First-principles data

formula; space group; case; experiment; functional; remark; result
Ta2Si; I4/mcm; (101) facet, 5.9 Å film; -; DFT-PBE; -; electronic DOS in a window of about ±0.2 eV centered on the Fermi energy 0.901 states/eV per atom
NbSeSBr2; C2/m; -; -; DFT-r2SCAN; -; calculated E_gap 1.2 eV
Al12Mo; Im-3; (001) facet, 3.8 Å film; -; DFT-PBEsol; -; γ_surf 1.4 J/m^2
Ga3Pt2; P-3m1; (0001) facet, 15.7 Å film; -; DFT-PBEsol; -; "mean nearest-neighbour distance 2.559 Å; z_max − z_min of the slab's atomic positions 14.07 Å; shortest interatomic distance 2.496 Å"
AlGa3In2N6; Pm; -; -; DFT-PBE; -; "a-axis lattice constant 5.736 Å; unit cell dimension b 3.313 Å; lattice constant c 8.189 Å"
Hg2Zn2S3Se; Pmm2; neutral vacant sulfur site (site 2 of 2), 32-atom cell; -; DFT-PBE; -; "mean outward relaxation of the nearest neighbours around the defect -0.069 Å; maximum host-atom displacement Δr_max 0.722 Å"
AlIn2F9; P-3m1; -; -; DFT-PBEsol; -; "VRH shear modulus G 42.93 GPa; aggregate Young's modulus Y (VRH) 113.1 GPa; highest Γ-point phonon frequency of the simulation cell 677.4 cm^-1; νH 0.317; longitudinal sound speed in the polycrystalline material 6.496 km s⁻¹; transverse sound velocity vt of the polycrystalline aggregate 3.363 km s⁻¹"
Ca2BaF6; C2/m; -; -; DFT-PBE; -; "a-axis lattice constant 7.128 Å; unit cell dimension b 12.11 Å; lattice constant c 4.106 Å; calculated density 3.799 g/cm3; mean nearest-neighbour distance 2.433 Å; mean bond length at the Ba site for 8-fold coordination 2.633 Å"
Ga3AsP2O12; C2; -; -; DFT-r2SCAN; -; ΔE_mix vs. P3121 GaPO4 and P3121 GaAsO4 1.132 meV per atom
o-HfO2; Pca2_1; (010) facet, 10.0 Å film; -; DFT-PBEsol; -; γ_surf 2.0 J/m^2
α-cristobalite GeO2; P41212; (001) surface, 9.0 Å film; -; DFT-r2SCAN; -; conduction band minimum below the vacuum level 5.6 eV
rocksalt AgCl; -; (110) facet, 11.9 Å film; bulk AgCl (rock-salt, Fm-3m): band gap 3.2 eV (300 K, indirect); DFT-r2SCAN; -; calculated E_gap 1.5 eV
KI; Fm-3m; neutral K vacancy, 32-atom cell, K-rich; -; SevenNet-0 (machine-learned potential); -; formation enthalpy 2.3 eV
SnAgAu2; P-6m2; -; -; DFT (LDA); -; cell volume per atom 21 Å³/atom
PdCo; R-3m; (11-20) facet, 5.3 Å film; -; PET-OMat-S (machine-learned potential); -; γ_surf 1.7 J/m^2
NiCoSi4; P4/mmm; (101) facet, 6.2 Å film; -; DFT-PBEsol; -; γ_surf 1.5 J/m^2
orthorhombic SiP2; Pbam; -; -; GLLB-SC; -; me* 0.33 m_0
Ni4Pd4PtFe3; Pm; silver-on-palladium substitution (next to 4 Fe, 2 Ni, 4 Pd and 2 Pt), 25% Ag; -; DFT-PBE; -; "electronic DOS in a window of about ±0.4 eV centered on the Fermi energy 0.911 states/eV per atom; spin polarization near EF -60.98 %; net spin magnetic moment per cell 13.35 μB; largest atomic spin magnetic moment 3.158 μB"
SnAgLi2; Fm-3m; neutral tin on the silver site, 32-atom cell, from the pure elements; -; PET-OMat-S (machine-learned potential); -; formation enthalpy 0.1 eV
ZrSi2; Cmcm; (001) surface, 7.4 Å film; -; DFT (LDA); doubtful: it includes the strain energy of another functional's geometry; γ_surf 1.8 J/m^2
ordered Zr0.5Ti0.5O2; C2/m; (100) facet, 15.4 Å film; -; SevenNet-l3i5 (machine-learned potential); -; γ_surf 1.0 J/m^2
hcp Ru; P63/mmc; (10-10) surface, 4.7 Å film; -; DFT-r2SCAN; doubtful: it includes the strain energy of another functional's geometry; γ_surf 3.0 J/m^2
VNb4Ta3N8; Cm; neutral vacant niobium site (site 3 of 4), 32-atom cell, from the pure elements; -; DFT-PBEsol; -; formation enthalpy 3.7 eV
SnHgTi2; Pmmm; (110) facet, 9.7 Å film; -; DFT-PBEsol; -; workfunction 4.3 eV
ordered CsI0.75Br0.25; Pm-3m; -; -; DFT-PBEsol; -; "calculated density 3.824 g/cm3; mean nearest-neighbour distance 3.776 Å; a-axis lattice constant 7.553 Å; mean bond length at the I site for 6-fold coordination 3.776 Å; mean bond length at the Br site for 6-fold coordination 3.776 Å"
PdAg3; P-6m2; (11-20) surface, 5.6 Å film; -; DFT-PBEsol; doubtful; electronic DOS in a window of about ±0.2 eV centered on the Fermi energy 0.438 states/eV per atom
Fe2BaS3; Cmcm; -; a = 8.778, b = 11.233, c = 5.288 Å (orthorhombic two-leg ladder structure, single crystal, 300 K, single-crystal X-ray diffraction, on the paper's own axes); DFT-PBEsol; -; "a-axis lattice constant 8.589 Å; unit cell dimension b 10.37 Å; lattice constant c 5.120 Å; calculated density 5.029 g/cm3; mean nearest-neighbour distance 2.318 Å; shortest interatomic distance 2.141 Å"
Al2GaInSe6; R3; -; -; MACE-MPA-0 (machine-learned potential); -; "transverse sound velocity vt of the polycrystalline aggregate 1.823 km s⁻¹; θD^el 216.2 K"
Hf3S4Se2; Cm; isolated sheet, 2 layers; -; HSE06@PBE; -; calculated smallest valence-to-conduction band gap at the same k-point 1.808 eV
MoCo3; Pm-3m; (111) surface, 4.1 Å film; -; PET-OMat-S (machine-learned potential); -; γ_surf 2.3 J/m^2
AgNaO; I4/mmm; -; volume 17.43 Å³/atom (diffraction); DFT-PBEsol; -; cell volume per atom 17 Å³/atom
GeSi2N4; P2_1/m; -; -; DFT-PBE; -; cell volume per atom 11 Å³/atom